DFT results

Calculations on a neutral Ag interstitial (Ag$_{i}$) in K$_2$NaAg$_3$C$_6$N$_6$ [P-31m, trigonal] (vs. pure elements, 54 atoms/cell) with AM05 (remark: doubtful: it includes the strain energy of another functional's geometry) yield a defect formation energy of 1.84 eV.
Calculations on the (110) surface of CdSn3Te4 [P4/mmm] (9.3 Å film) with r2SCAN (remark: doubtful) yield a work function of 4.09 eV.
Calculations on Ca$_2$NiCu [R3m, rhombohedral] with mBEEF (remark: doubtful: it includes the strain energy of another functional's geometry) yield an energy of formation of -0.12 eV per atom.
Calculations on Nb$_6$RhAu [Pm-3, cubic] with vdW-DF2 yield a density of states within about 0.4 eV of the Fermi level of 1.057 states/eV per atom.
Calculations on a neutral N vacancy (site 1 of 3) in Hf5TiC3N3 [P3m1] (36-atom cell) with r2SCAN yield a mean outward shift of the defect site's first shell of neighbours of 0.106 Å and a largest shift of a host atom of 0.162 Å.
Calculations on SiTe (silicon monotelluride) [R-3m, rhombohedral] with HSE06 (remark: doubtful) yield a density of states within about 0.4 eV of the Fermi level of 0.202 states/eV per atom.
Calculations on Sb incorporated on the W sublattice (Sb$_{W}$) in D019 WIr$_3$ [P6$_3$/mmc, hexagonal] (Sb doping level: 25%) with optB86b-vdW yield a density of states within about 0.4 eV of the Fermi level of 0.560 states/eV per atom.
With BLYP, we obtain for As substituting for P in Ti4P3 [I-43d] (1 in 12) a density of states within about 0.4 eV of the Fermi level of 0.747 states/eV per atom.
Calculations on a neutral Sn-on-Si antisite (site 3 of 13) in Sn3Si13 [Cm] (48-atom cell) with PBEsol yield a computed gap between filled and empty levels of 0.000 eV.
Calculations on Ag$_4$SnSb [P4/mmm, tetragonal] with PET-OMat-S (machine-learned potential) yield a volume of 20.7 Å³ per atom.
With PET-OMat-S (machine-learned potential), we obtain for TaNb$_2$Si$_6$ [C222, orthorhombic] a lowest optical phonon at the zone centre (negative if imaginary) of 125.5 cm⁻¹.
With r2SCAN+D3(BJ), we obtain for LiLuS$_2$ [I4$_1$/amd, tetragonal] an energy of formation of -2.19 eV per atom.
Calculations on Cl incorporated on the Se sublattice (Cl$_{Se}$) (site 2 of 4) in WMo$_3$Se$_8$ [P-6m2, hexagonal] (Cl doping level: 12.5%) with r2SCAN+D3(BJ) yield a lattice constant a of 3.293 Å, a lattice constant c of 26.08 Å, a mean distance from the doped site to its 3 nearest neighbours of 2.578 Å and a change in volume per atom of -0.374 %.
With r2SCAN, we obtain for gamma-tungstic oxide a lattice constant a of 7.628 Å, a lattice constant b of 7.395 Å, a lattice constant c of 10.70 Å and a β of the conventional cell of 134.4 °. When WO3 (P21/c) is measured, a = 7.297, b = 7.528, c = 7.68 Å (monoclinic, powder, P21/n setting, XRD Rietveld refinement, on the paper's own axes).
With HSE06, we obtain for the (10-11) face of KNbO$_3$ (potassium niobium oxide) [R-3, rhombohedral] (film 9.1 angstroms in thickness) a computed band gap of 5.52 eV.
With HSE06, we obtain for a slab cut parallel to the (010) plane of MnB$_4$ (manganese tetraboride) (thickness of about 11 Å, with substitution of the outermost B by Al) a computed band gap of 0.00 eV.